| crystal | space group | case | method | remark | V/N [Å³/atom] | lab value |
|---|---|---|---|---|---|---|
| SbVS4 | P-6m2 | - | LDA | doubtful | 18.2 | - |
| LiVNI | #187 | - | PBE+D3(BJ) | doubtful | 13.8 | - |
| Na2FeO4 | Cmcm | spins alternating (001) planes | PBE | - | 14.2 | - |
| Ru2NiAgAl4 | R-3m | - | PBE | - | 13.8 | - |
| Pd2CuSn | #187 | - | PBE | - | 18.7 | - |
| Fe2Co3Pt7Mn2 | #99 | - | SevenNet-0 (machine-learned potential) | - | 13.8 | - |
| AuAlCl4 | C2/m | - | PBE+D3(BJ) | - | 23.1 | - |
| Na4Ag2SbAs | Amm2 | - | PBE | - | 25.1 | - |
| MgZn3O4 | I-42m | +1.5% biaxial strain in the (001) plane | SevenNet-l3i5 (machine-learned potential) | - | 12.4 | - |
| Pb2SeTe | #26 | - | SevenNet-0 (machine-learned potential) | - | 34.4 | - |
| Zr2CSn MAX phase | - | -1.5% (0001) biaxial strain | r2SCAN | - | 17.8 | - |
| AgLi3H8N4 | #82 | +1.5% (001) biaxial strain | AM05 | - | 8.8 | - |
| In4Ga4S3Se5 | #156 | - | PBE+D3(BJ) | - | 25.7 | - |
| hexagonal-diamond Ge | #194 | - | Tersoff (force field) | - | 22.6 | Ge (Fd-3m): volume = 22.64 Å³/atom (298 K, diffraction) |
| LiInPI | #160 | P = 0.5 GPa | PBEsol | - | 23.9 | - |
| TiSnNbS6 | #156 | +1% [11-20] uniaxial strain | PBE+D3(BJ) | - | 19.7 | - |
| Co2C | #58 | - | r2SCAN | - | 8.9 | volume = 9.38 Å³/atom (diffraction) |
| AlInSb2 | P3m1 | - | MACE-MPA-0 (machine-learned potential) | - | 30.5 | - |
| C | #227 | - | LDA | - | 5.5 | volume = 5.67 Å³/atom (diffraction) |
| NiAs-type TiAs | - | -0.8% (0001) biaxial strain | PBEsol | - | 17.0 | - |
| AgPbF6 | P-1 | - | LDA | doubtful: it relaxed to a cell whose proportions differ from the given one's by over 8% | 13.8 | - |
| Mn3Al | I4/mmm | - | r2SCAN | - | 13.4 | - |
| Mn3NiCu2Al6 | P2/m | at 4.5 GPa | PBE | - | 12.6 | - |
| CdHgSe2 | #115 | - | PBEsol | - | 28.5 | - |
| Sn3S2Se4 | #164 | - | PET-OMat-S+D3(BJ) (machine-learned potential) | - | 24.6 | - |
| In3PAs2 | #156 | - | PBEsol | - | 27.2 | - |
| NiAs-type FeSe | - | - | PBE | - | 16.0 | volume = 17.02 Å³/atom (diffraction) |
| InGaAsSb | #25 | - | PBE | - | 29.8 | - |
| SiO2 | P6422 | -1.6% biaxial strain in the (0001) plane | PET-MAD-S 1.6 (machine-learned potential) | - | 13.5 | unstrained SiO2 (P6222): volume = 13.23 Å³/atom (diffraction) |
| PbVO4 | #141 | - | PBE | - | 14.6 | - |
| Zr4Se3S5 | Cm | - | PBE+D3(BJ) | - | 22.9 | - |
| Au10InBi | #5 | -0.5% (100) biaxial strain | PBEsol | - | 18.3 | - |